First-principles data

crystal, space group, system, expt., theory, theoretical band gap [eV]
SnPbSi, "P3m1, #156", -, -, HSE, 0.00
Sc2HfCu, "P4/mmm, #123", -, -, HSE, 0.00
Sn4S5, "I4/m, #87", -, -, HSE, 0.00
zinc-blende BeS, F-43m, "+1.5% biaxial strain in the (110) plane, other dimensions held", unstrained BeS (F-43m): band gap = 5.5 eV, DSH, 4.63
Rb2CdF2I2, I4/mmm, -0.5% biaxial strain in the (001) plane, -, GGA-PBEsol, 2.49
Li3BiS4, I-42m, -, -, evGW@r2SCAN, 3.09
CrSn4, Im-3m, on the lattice of CrAl4, -, GGA-PBEsol, 0.00
BeCd2Se3, "P3m1, #156", -, -, DFT-LDA, 0.79
InGa3NAs3, Pm, +1% biaxial strain in the (010) plane, -, HSE, 0.00
HgCd4SeTe4, "R3m, #160", -, -, HSE, 0.77
scheelite-type ScVO4, -, (001) plane strained biaxially by +1.5%, "unstrained ScVO4 (I41/amd): optical gap = 3.49 eV (77 K, lowest band of the luminescence excitation spectrum)", DD-r2SCANH, 4.35
Be2Zn3S3Se2, R3m, -, -, HSE, 3.31
RbBaHgBi, F-43m, -, -, HSE, 1.06
Ca2ZrSnN4, P2/m, at 6 GPa, -, GGA-PBEsol, 0.98
Li2MgPbSe4, "I-4, #82", -, -, DD-r2SCANH, 2.29
ZrMnCoSi, "F-43m, #216", -, -, HSE, 1.48
Pd2In3, P-3m1, -2.4% biaxial strain in the (0001) plane, -, optB86b-vdW, 0.00
Hf5TiS6, "P-62m, #189", -, -, AM05, 0.00
ordered Sc0.75Al0.25N, "Pm-3m, #221", at 8 GPa, -, WC, 0.26
GaAl4N5, I-4, at 10 GPa, -, rMS-RPBEl, 3.63
YSc2AlN4, "R-3m, #166", at 9 GPa, -, r²SCAN, 0.46
Co4Ni4AsP3, "I4mm, #107", at 10 GPa, -, HSE, 0.00
Zr2S, "P6_3/mmc, #194", +0.75% strain applied along the [0001] axis, -, HSEsol, 0.00
YTeBr, "Pmmn, #59", (001) plane strained biaxially by -1%, -, GW (G0W0 from HSE06), 2.52
Cu2CdTiS4, "I-42m, #121", -, -, rSCAN, 0.87
ordered Mg0.5Cd0.5S, "P3m1, #156", "-3% uniaxial deformation along [1-100], cell otherwise fixed", -, HSE, 2.87
NaSr2LaTe4, "P2/m, #10", -, -, HSE, 1.68
AgHg2InTe4, "I-42m, #121", -, -, HSE, 0.43
Zr3S3SeTe2, "P31m, #157", -, -, HSE06+D3(BJ), 0.40
RaAu2F6, "Immm, #71", -, -, r²SCAN, 0.00
HfZr2S2Se4, "P3m1, #156", -, -, HSE06+D3(BJ), 0.80
ScAuPtZn, "F-43m, #216", -, -, DFT-LDA, 0.00